{"formula": "trigonal intermetallic SrAu₂AgZn₂", "sg": "P3̄m1", "case": "Auᵢ[0] defect, relative to the pure elements, supercell of 36 atoms", "xc": "DFT (PBEsol)", "remark": "doubtful", "ΔEf [eV]": 0.61}
{"formula": "monoclinic lanthanum nickel oxide (LaNiO₃)", "sg": "C2/c", "case": "(0 1 0)-oriented surface, 8.2 Å slab", "xc": "hybrid DFT (HSE06)", "remark": "doubtful", "VBM depth below vacuum [eV]": 6.61}
{"formula": "Rh", "sg": "R-3m", "xc": "rMS-RPBEl", "calculated Eg [eV]": 0.00, "expt.": "Rh (Fm-3m): band gap 0 eV (a metal, no gap)"}
{"formula": "BaSrTi2O6", "sg": "R3m", "xc": "DFT (PBEsol)", "elastic stiffness c11 [GPa]": 285.7, "elastic stiffness c12 [GPa]": 92.00, "elastic stiffness c13 [GPa]": 58.47, "elastic stiffness c33 [GPa]": 261.9, "elastic stiffness c44 [GPa]": 46.68, "E_mix (ref. BaTiO₃ and SrTiO₃, both R3m) [meV/atom]": 6.962}
{"formula": "tetragonal YbBi₂O₄I", "sg": "P4/mmm", "xc": "TM", "remark": "4f levels left out", "calculated Eg [eV]": 0.00}
{"formula": "CuCr2O4", "sg": "Fd-3m", "case": "neutral Cu vacancy, 28-atom cell, from the pure elements", "xc": "DFT (r2SCAN)", "remark": "doubtful", "ΔEf [eV]": 1.60}
{"formula": "GaAl4N5", "sg": "I-4", "case": "(100) surface, 10.4 Å film", "xc": "DFT (r2SCAN)", "electron affinity (EA) [eV]": 4.83}
{"formula": "hexagonal V₄N₂PAs", "sg": "P6̄m2", "case": "(112̄0)-oriented surface, 6.0 Å slab", "xc": "DFT (PBEsol)", "work function [eV]": 4.40}
{"formula": "magnesium metasilicate ilmenite", "case": "Br(O) defect, 4.17% Br-doped", "xc": "hybrid DFT (HSE06)", "calculated largest spacing between adjacent energy levels near the Fermi level [eV]": 4.226, "calculated HOMO-LUMO gap [eV]": 1.814, "net spin magnetisation per cell [μB]": 1, "maximum local spin moment [μB]": 0.186, "expt.": "undoped MgSiO3 (enstatite, Pbca): band gap 8.8 eV (300 K, normal-incidence specular reflectance)"}
{"formula": "GdInO3", "sg": "P63cm", "case": "N substituting for O (site 4 of 4), 1 in 18", "xc": "PBE0", "remark": "doubtful", "calculated largest spacing between adjacent energy levels near the Fermi level [eV]": 3.205}
{"formula": "hexagonal scandium copper telluride (Sc₆CuTe₂)", "sg": "P6̄2m", "xc": "LAK", "density of states within about 0.4 eV of the Fermi energy [states/eV per atom]": 0.922}
{"formula": "La3ScSn12", "sg": "P4/mmm", "case": "neutral Sn vacancy (site 1 of 5), 32-atom cell, from the pure elements", "xc": "r2SCAN+SOC", "remark": "doubtful: it includes the strain energy of another functional's geometry", "ΔEf [eV]": 0.63}
{"formula": "intermetallic Ru₂Co₃", "case": "(001) thin film, approximately 13 Å thick, {110} in cubic notation, with iridium replacing the outermost ruthenium", "xc": "DFT-LDA", "work function [eV]": 5.32}
{"formula": "Sc4Ag2LiMg", "sg": "Amm2", "xc": "SOGGA11", "density of states within about 0.4 eV of the Fermi energy [states/eV per atom]": 1.016}
{"formula": "tetragonal LaCu₂BiO₂Te₂", "sg": "P4mm", "case": "Mg(Bi) defect, site fraction 1/4", "xc": "hybrid DFT (HSE06)", "remark": "doubtful: it includes the strain energy of another functional's geometry", "ΔE_sub [eV]": -2.31}
{"formula": "tetragonal yttrium bismuth vanadium oxide (YBiV₂O₈)", "sg": "I4̄m2", "case": "(1 0 0)-oriented surface, 3.6 Å slab", "xc": "HSE12+SOC", "calculated lowest direct band-gap energy E_dir [eV]": 4.626, "expt.": "bulk Bi0.5Y0.5VO4 (alloy, I41/amd): band gap 2.7 eV (diffuse reflectance onset)"}